Computed values

Within Stillinger-Weber (force field), Hg5ZnS4TeSe in Pm, no. 6 is found to have a min. optical phonon freq. at Γ (imag. as negative) of 36.43 cm-1.
Within PET-OMAD-S+D3(BJ) (machine-learned potential), tetragonal zinc phosphide (-2% equibiaxial strain in (001)) is found to have an average volume per atom of 17.0 Å³/atom. In the lab, unstrained Zn3P2 (P42/nmc) shows a volume of 18.59 Å³/atom (diffraction).
Within LDA, magnesium metagermanate in P21/m, no. 11 (+3% uniaxial deformation along [010]) is found to have a theoretical smallest valence-to-conduction band gap at the same k-point of 3.124 eV. In experiments on unstrained MgGeO3 (Pbca), the optical gap is 5.68 eV (polycrystal, 295 K, diffuse reflectance).
Ca5Pb4Al in P4/mmm, no. 123 (P = 2 GPa) was studied in LDA, where its D(E) averaged from about 0.2 eV below to about 0.2 eV above EF equals 0.356 states/eV per atom.
Within HSEsol, CoAg3Au3In5 in P3m1, no. 156 (remark: doubtful: the run may have ended in a false, metastable or unconverged electronic or spin state) is found to have a net magnetization of 0.21 Bohr magnetons per atom.
layered perovskite Sr2MoO4 in I4/mmm was studied in r²SCAN+rVV10, where its D(E) averaged from about 0.2 eV below to about 0.2 eV above EF equals 0.336 states/eV per atom.
BaMg6Cu2Au2 in Amm2 was studied in PET-OMAD-S (machine-learned potential), where its min. optical phonon freq. at Γ (imag. as negative) equals 61.56 cm-1.
Within LDA, W2NbGe2 in P4/mbm, no. 127 is found to have a D(E) averaged from about 0.2 eV below to about 0.2 eV above EF of 0.764 states/eV per atom.
Within r²SCAN, LuVNO in P4/mmm, no. 123 (+1.5% equibiaxial strain in (001)) is found to have a net magnetization of 0.00 Bohr magnetons per atom.
Within PBEsol, L21 MnCo2Si is found to have a net magnetization of 1.25 Bohr magnetons per atom. When MnCo2Si (Fm-3m) is measured, the saturation moment per atom is 1.23 μB (L2_1 Heusler).
Within PBEsol, cesium iodate in R3m, no. 160 is found to have a min. optical phonon freq. at Γ (imag. as negative) of 81.88 cm-1.
Within MACE-MPA-0 (machine-learned potential), Y6PbGe3Si4 in P1 is found to have an average volume per atom of 22.5 Å³/atom.
nitrogen in Pa-3, no. 205 was studied in r²SCAN+D3(BJ), where its photon energy at which the absorption coefficient reaches 10 μm⁻¹ equals 8.915 eV, its reflectance (589 nm) equals 2.860 %, its index of refraction at 589 nm equals 1.407, its optical constant k at λ = 589 nm equals 0.000, its index of refraction at 193 nm equals 1.539 and its optical constant k at λ = 193 nm equals 0.000. Experiment gives N2 (Pa-3) a refractive index of 1.22 (film, at 632.8 nm, 20 K).
Within PBEsol, WTa2Co in R-3m, no. 166 is found to have a heat of formation of 0.29 eV atom⁻¹.
molybdenum diselenide in P-6m2, no. 187 (P = 2 GPa) was studied in HSE06, where its theoretical smallest valence-to-conduction band gap at the same k-point equals 1.899 eV, its hole effective mass (harmonic mean over directions) equals 0.875 mₑ and its optical transition energy (median) equals 4.308 eV. Measurements on MoSe2 (P63/mmc) at ambient pressure find a smallest direct gap of 1.42 eV (bulk). Measurements on MoSe2 (phase not stated) find a hole mass of 0.75 m_e (monolayer, spin-resolved, heavier of two spin-split valence bands).
Within HSE06, FeRuPt4Ni4 in P4mm, no. 99 (+0.75% equibiaxial strain in (110)) is found to have a net magnetization of 0.95 Bohr magnetons per atom.
Within r²SCAN, Na2SrBe2F8 in R-3m, no. 166 is found to have a heat of formation of -3.56 eV atom⁻¹.
NiAs-type magnesium telluride was studied in LDA, where its effective mass of electrons equals 0.26 mₑ.
Mo2W2PdPt7 in Pmm2, no. 25 (+0.75% equibiaxial strain in (001)) was studied in r²SCAN, where its average volume per atom equals 15.3 Å³/atom.
Mg7S5Se2 in R-3m, no. 166 was studied in HSE06, where its theoretical smallest valence-to-conduction band gap at the same k-point equals 3.844 eV.
KNa2YCl6 in R3, no. 146 was studied in LDA, where its theoretical bandgap energy equals 5.24 eV.
Within r²SCAN, AgPtAu6 in I4/mmm, no. 139 (+1.5% equibiaxial strain in (110)) (remark: doubtful) is found to have a D(E) averaged from about 0.2 eV below to about 0.2 eV above EF of 0.289 states/eV per atom and a strain energy of 2.583 meV atom⁻¹.
Within PET-OMAD-S (machine-learned potential), CuHg2ScSe4 in Cm (remark: without LO-TO splitting) is found to have a highest Γ-point phonon frequency of 282 cm-1.
Within r²SCAN, RhPtCuAl3 in Pmm2, no. 25 (cell parameters taken from NiPtCuAl3) is found to have a theoretical bandgap energy of 0.00 eV.
Within PBEsol, Hf4GaC2Te in P-6m2, no. 187 is found to have a calculated density of 11.73 g cm⁻³, a mean nearest-neighbour (NN) spacing of 2.442 Å, a lattice parameter a of 3.364 Å, a cell parameter along the c axis of 13.51 Å and an avg. NN distance at the Ga site (12 neighbors) of 3.148 Å.
Zn3Pb2S4Se in I-4m2, no. 119 was studied in r²SCAN, where its heat of formation equals -0.69 eV atom⁻¹.
Within PBEsol, Mg2Zr2AgPdIn2 in P-4m2, no. 115 is found to have a reflectance (589 nm) of 47.78 %, an index of refraction at 589 nm of 2.971, an optical constant k at λ = 589 nm of 2.644, an index of refraction at 193 nm of 1.056 and an optical constant k at λ = 193 nm of 2.538.
Within rev-vdW-DF2, Sn2S3Te in P3m1 (-1.5% uniaxial strain along [1-100]) is found to have an average volume per atom of 25.1 Å³/atom.
BaPtS3 in P63/mmc was studied in PET-OMat-S (machine-learned potential), where its average volume per atom equals 24.5 Å³/atom.
Within HSE06+D3, C3H5ClN2S in P21/c, no. 14 is found to have a theoretical smallest valence-to-conduction band gap at the same k-point of 5.434 eV and a hole effective mass (harmonic mean over directions) of 3.604 mₑ.
Within AM05, BaCu2TiS4 in I222, no. 23 (remark: doubtful: it includes the strain energy of another functional's geometry) is found to have a heat of formation of -1.07 eV atom⁻¹.
Within rSCAN, Ge3SeTe2 in P3m1, no. 156 is found to have an average volume per atom of 26.6 Å³/atom.